Calculated properties

tetragonal PbCdO<sub>2</sub> (P4mm)
functional: DFT (LDA)
remark: doubtful
mean electron mass: 0.68 electron masses

LiTi3S6 (P-3m1)
functional: DFT (LDA)
density of states within about 0.2 eV of the Fermi level: 0.363 states/eV per atom

antiperovskite NiFe<sub>3</sub>N
functional: RPBE
volume: 11.1 Å³ per atom

trigonal Ni<sub>2</sub>PtMn<sub>3</sub>Sb<sub>3</sub> (P3m1), -2% biaxial strain in the (0001) plane
functional: DFT-PBEsol
lattice constant a: 4.099 Å
lattice constant c: 10.54 Å
density: 9.124 g/cm³
mean distance to the nearest neighbour: 2.519 Å
shortest distance from Mn to its first shell of neighbours: 2.510 Å
longest distance from Mn to its first shell of neighbours: 2.922 Å

CoPd (P4/mmm), spins alternating (100) planes
functional: DFT-PBE
net moment: 0.00 μB per atom
expt.: CoPd (alloy, Fm-3m): saturation moment per atom = 1.165 μB (magnetic induction)

trigonal MgCdSe<sub>2</sub> (P3m1)
functional: DFT-PBEsol
density: 4.495 g/cm³
mean distance to the nearest neighbour: 2.593 Å
lattice constant a: 4.266 Å
lattice constant c: 6.908 Å
mean distance from the Mg site to its 4 nearest neighbours: 2.580 Å

trigonal Sc<sub>2</sub>Ge<sub>2</sub>Se<sub>2</sub>S<sub>3</sub> (P3m1), -0.5% biaxial strain in the (0001) plane
functional: r²SCAN+rVV10
energy relative to the unstrained cell: 0.454 meV/atom
mean in-plane stress, positive in tension: -0.672 GPa

thallium(I) iodide, sheet, +0.5% biaxial strain in its plane
functional: DFT-r2SCAN
remark: without LO-TO splitting
top optical phonon: 89 cm⁻¹

monoclinic Sb<sub>8</sub>Te<sub>3</sub>Se<sub>9</sub> (Pm), -1% uniaxial strain along [010]
functional: PBE+D3(BJ)
longest distance from Te to its first shell of neighbours: 2.955 Å
mean transverse strain: 0.317 %

monoclinic Ga<sub>4</sub>SbP<sub>3</sub>As<sub>2</sub> (Cm)
functional: PET-OMAD-S (machine-learned potential)
energy of formation: -0.15 eV per atom

tetragonal Ti<sub>2</sub>LaKO<sub>6</sub> (P4/mmm)
functional: DFT-PBE
computed smallest direct gap: 2.075 eV

hexagonal GaBSb<sub>2</sub> (P-6m2)
functional: DFT-r2SCAN
density of states within about 0.2 eV of the Fermi level: 0.424 states/eV per atom
mean Fermi velocity: 8.267 10⁵ m/s

orthorhombic MoW<sub>3</sub>N<sub>4</sub> (Pmm2), +0.8% biaxial strain in the (100) plane
functional: PET-MAD-S 1.6 (machine-learned potential)
volume: 10.2 Å³ per atom

cubic phosphorus trioxide (Fd-3m)
functional: rev-vdW-DF2
mean electron mass: 2.95 electron masses

orthorhombic iron tetraboride, -3% biaxial strain in the (010) plane
functional: DFT-PBE
density of states within about 0.2 eV of the Fermi level: 0.290 states/eV per atom

Ti<sub>2</sub>Se<sub>3</sub>S, sheet
functional: DFT-HSE06
computed band gap: 1.35 eV